| Crystal | Space group | Case | Theory | Remark | Highest zone-center phonon [cm⁻¹] | experiment |
|---|---|---|---|---|---|---|
| ordered Mg0.5Zn0.5O | No. 166 | biaxial ε_∥ = -1.5%, (0001) plane | DFT (PBEsol) | without LO-TO splitting | 549 | - |
| Cs2AgSbCl6 double perovskite | - | +1.8% shear deformation between [110] and [001] | DFT (PBEsol) | without LO-TO splitting | 269 | unstrained Cs2AgSbCl6 (Fm-3m): highest zone-centre phonon 288 cm⁻¹ (powder, Raman) |
| PdNi2 | No. 164 | - | DFT (PBE) | without LO-TO splitting | 241 | - |
| GeSSe | P2/m | - | optB88-vdW | without LO-TO splitting | 324 | - |
| h-ScN | - | - | revPBE | without LO-TO splitting | 493 | ScN (Fm-3m): highest zone-centre phonon 340.7 cm⁻¹ (film, spectroscopic ellipsometry) |
| TlBiSe2 | No. 166 | cell parameters taken from TlBiS2 | DFT-LDA | without LO-TO splitting | 164 | - |
| NiSi | Pmmn | - | DFT (PBE) | without LO-TO splitting | 399 | NiSi (Pnma): highest zone-centre phonon 398 cm⁻¹ (film, Raman scattering at room temperature) |
| HfNb5CN5 | No. 99 | - | PET-OMat-S (machine-learned potential) | without LO-TO splitting | 674 | - |
| MgZnTi2O6 | No. 8 | - | MACE-MPA-0 (machine-learned potential) | without LO-TO splitting | 803 | - |
| Li2ZnCdP2 | No. 115 | -2% [100] uniaxial strain | CHGNet 0.3.0 (machine-learned potential) | without LO-TO splitting | 315 | - |
| InAlAsP | No. 25 | cell parameters taken from InGaAsP | DFT (PBE) | without LO-TO splitting | 378 | - |
| Fe2CoNi | No. 123 | - | MEAM (force field) | without LO-TO splitting | 282 | - |
| TaSiC2 | No. 156 | - | PET-OMat-S (machine-learned potential) | without LO-TO splitting | 776 | - |
| In5B2P4As3 | No. 160 | - | GFN1-xTB (tight binding) | without LO-TO splitting | 584 | - |
| CdCl2-type NiCl2 | - | biaxial ε_∥ = -3%, (0001) plane | vdW-DF-C09 | without LO-TO splitting | 275 | - |
| W2Mo2S7Se | No. 8 | - | MACE-MPA-0+D3(BJ) (machine-learned potential) | without LO-TO splitting | 462 | - |